According to HISS, NbPd3 (space group Fmmm) has a volume of 15.0 Å³/atom. In experiments on NbPd3 (I4/mmm), the volume is 15.01 Å³/atom (diffraction).
According to r²SCAN, MgHfAu4Zn2 (space group P4/mmm) has a volume of 17.1 Å³/atom.
According to HSE06+D3(BJ), triclinic Al2Ge4O11 (space group #2) has a volume of 13.5 Å³/atom.
At the HISS level, rhombohedral LuScAsTe (space group #160) shows a volume of 24.0 Å³/atom.
According to GGA-PBEsol, tetragonal InO (space group #139) (under 2 GPa pressure) has a volume of 17.6 Å³/atom.
At the r2SCAN+D3(BJ)-ATM level, tetragonal SrCaAuSb (space group #119) shows a volume of 28.0 Å³/atom.
At the GGA-PBEsol level, hexagonal MgNi2Al (space group #194) shows a volume of 13.7 Å³/atom.
At the HISS level, ScIn2S4 (space group Imma) shows a volume of 22.9 Å³/atom.
According to GGA-PBEsol, Mn2GaC MAX phase (space group P63/mmc) has a volume of 10.6 Å³/atom.
According to r²SCAN, orthorhombic PtSi2 (space group #58) has a volume of 16.0 Å³/atom.
According to r²SCAN, tetragonal YNiHgGe2 (space group #119) has a volume of 18.6 Å³/atom.
At the DFT-LDA level, orthorhombic K2TeS2 (space group #36) shows a volume of 26.5 Å³/atom.
At the r²SCAN level, Zn3V2O8 (space group P-1) shows a volume of 12.3 Å³/atom.
According to PET-OMAD-S (machine-learned potential), orthorhombic K4Cu3Ag (space group #25) has a volume of 31.6 Å³/atom.
According to r²SCAN, Ir3Pd3Ge2Si (space group P-6) has a volume of 14.8 Å³/atom.
At the r²SCAN level, rhombohedral InB3As4 (space group #160) (under 10 GPa pressure) shows a volume of 15.2 Å³/atom.
According to GGA-PBEsol, BaRuIrGe2 (space group I-4m2) has a volume of 20.1 Å³/atom.
At the r²SCAN level, cubic CuAu3Sn4Sb4 (space group #215) shows a volume of 25.4 Å³/atom.
According to r²SCAN, hexagonal CdO (space group #186) has a volume of 16.3 Å³/atom. In experiments on CdO (Fm-3m), the volume is 12.94 Å³/atom (diffraction).
At the GGA-PBEsol level, monoclinic Ta4NiIr7 (space group #12) (under biaxial strain of -2% in the (001) plane) shows a volume of 14.5 Å³/atom.
According to r²SCAN, tetragonal CuAlBr4 (space group #82) has a volume of 29.6 Å³/atom. In experiments on CuAlBr4 (P-42c), the volume is 29.04 Å³/atom (293 K, diffraction).
At the DFT-LDA level, hexagonal MgZnO2 (space group #187) (under biaxial strain of +3% in the (10-10) plane) shows a volume of 11.1 Å³/atom.
At the GGA-PBEsol level, tetragonal Cs3AuI2 (space group #139) shows a volume of 52.7 Å³/atom.
At the OFR2 level, Sr2In (space group I4/mmm) shows a volume of 39.6 Å³/atom.
At the SevenNet-l3i5 (machine-learned potential) level, Mg2ZnCdHf2O8 (space group Imm2) shows a volume of 12.6 Å³/atom.
At the r2SCAN+SOC level, cubic NbPtCu4 (space group #216) shows a volume of 12.8 Å³/atom.
According to r2SCAN+D3(BJ), monoclinic ZrSnS4 (space group #10) has a volume of 23.0 Å³/atom.
At the rMS-RPBEl level, cubic MnGa4 (space group #229) shows a volume of 17.3 Å³/atom.
At the r²SCAN level, monoclinic BaAg2SiSTe3 (space group #8) shows a volume of 30.4 Å³/atom.
According to PET-OMat-S+D3(BJ) (machine-learned potential), stannite Cu2HgGeTe4 (space group #121) has a volume of 28.2 Å³/atom.
At the HSE06+D3 level, hexagonal Xe (space group #194) (under 3 GPa pressure) shows a volume of 45.4 Å³/atom.
According to GGA-PBEsol, orthorhombic In4GaAs5 (space group #44) has a volume of 27.0 Å³/atom.